At the PBE level, In3AlSb4 [No. 47] shows a near-Fermi-level density of states (DOS, window half-width ≈ 0.2 eV) of 0.478 states/eV per atom.

According to LDA, CuPdNiSn [No. 216] (using the CuPdNiGa cell parameters) has a near-Fermi-level density of states (DOS, window half-width ≈ 0.2 eV) of 0.429 states/eV per atom, an average Fermi velocity of 7.867 10⁵ m/s and a maximum atom-resolved spin moment of 0.000 μB.

According to PET-OMat-S (machine-learned potential), Ag4CuNiSn2 [No. 6] (under biaxial strain of +2.4% in the (100) plane) has a V/N of 17.9 Å3/atom.

According to PBE0, inverse Heusler Mn2CoAl [F-43m] (+2.4% biaxial strain in the (001) plane) (remark: doubtful) has a maximum atom-resolved spin moment of 3.776 μB.

According to PBE+D3(BJ), WSeS (tungsten sulfoselenide) [No. 8] has a theoretical electronic band gap of 0.90 eV. Experimentally, WSeS (P3m1) has an optical gap of 1.84 eV (film, 1 layer, photoluminescence band centre).

According to PBE, K2TaVO6 [No. 123] (external pressure of 10 GPa) has a V/N of 11.7 Å3/atom.

At the PBEsol level, CsKPb2I6 [P4/mmm] shows a theoretical Eg^dir of 1.196 eV.

According to revPBE, a sheet of PbO (lead monoxide) has an EA of 1.48 eV.

At the PBE level, wurtzite SiGe shows a crystallographic density Dx of 3.813 g cm⁻³, a nearest-neighbor distance averaged over all atoms of 2.420 Å, a unit-cell parameter a of 3.945 Å, a lattice parameter c of 6.509 Å and an average distance from the Ge site to its 4 nearest neighbors of 2.424 Å.

At the LDA level, GeSi3C3Sn [No. 6] (under biaxial strain of -2.4% in the (010) plane, other dimensions fixed) shows a nearest-neighbor distance averaged over all atoms of 1.937 Å, a minimum distance from Ge to its nearest neighbors of 2.237 Å and a maximum distance from Ge to its first-shell neighbors of 2.266 Å.

At the vdW-DF-cx level, Li4CaHgSn2 [R-3m] shows a near-Fermi-level density of states (DOS, window half-width ≈ 0.2 eV) of 0.326 states/eV per atom.

According to PBE+D3(BJ), CdI2-type nickel dioxide (under biaxial strain of +1% in the (0001) plane) (remark: doubtful) has an average ε∞ of 13.64.

According to LDA, MgZnO2 [No. 187] (under biaxial strain of -1.5% in the (10-10) plane) has a V/N of 10.7 Å3/atom.

At the LAK level, MgFBr [No. 194] ([1-100] axis strained uniaxially by +2.4%) shows an electron effective mass of 0.39 m0.

According to PBE, Rb2Mg2SbBi [P4mm] (remark: without LO-TO splitting) has a highest phonon wavenumber at q = 0 (without LO–TO splitting) of 243 cm-1.

According to HSE06@PBE, Bi2InGaO6 [P-6m2] has a theoretical electronic band gap of 2.34 eV.

At the PET-OMat-S (machine-learned potential) level, Mn4Al11 [P-1] (+3.6% biaxial strain in the (100) plane) shows a V/N of 14.7 Å3/atom. Experiment gives unstrained Mn4Al11 (P-1) a volume of 14.45 Å³/atom (diffraction).

At the GFN1-xTB (tight binding) level, Mo4SSe7 [P3m1] (-0.5% biaxial strain in the (0001) plane) (remark: doubtful: it relaxed to a cell whose proportions differ from the given one's by over 8%) shows a mh* (harmonic average over directions) of 1.450 m0, a strain energy of 0.488 meV per atom and a ⟨σ∥⟩ (tension positive) of -0.796 GPa.

According to HSE06, zinc-blende CdS [F-43m] has a theoretical electronic band gap of 2.16 eV. As measured, it has a band gap of 2.4 eV (zincblende, 300 K, direct).

At the r2SCAN+D3(BJ) level, Mo3VSe8 [Pmm2] shows a maximum distance from Se to its first-shell neighbors of 2.528 Å.

At the GW (G0W0 from PBE) level, Hf3TiS8 [No. 115] shows a theoretical Eg^dir of 1.064 eV.

At the LDA level, MgIn2H8 [No. 164] shows a formation energy per atom of 0.06 eV per atom.

According to PBEsol, willemite-II silicon nitride has a unit-cell parameter a of 6.457 Å, a crystallographic density Dx of 3.462 g cm⁻³, a nearest-neighbor distance averaged over all atoms of 1.748 Å, a minimum distance from N to its nearest neighbors of 1.748 Å and a maximum distance from N to its first-shell neighbors of 1.748 Å. In experiments on Si3N4 (amorphous), the density is 3.1 g/cm³ (298 K).

At the HSE06 level, SrAg2ZrS4 [No. 35] shows a theoretical Eg^dir of 1.972 eV.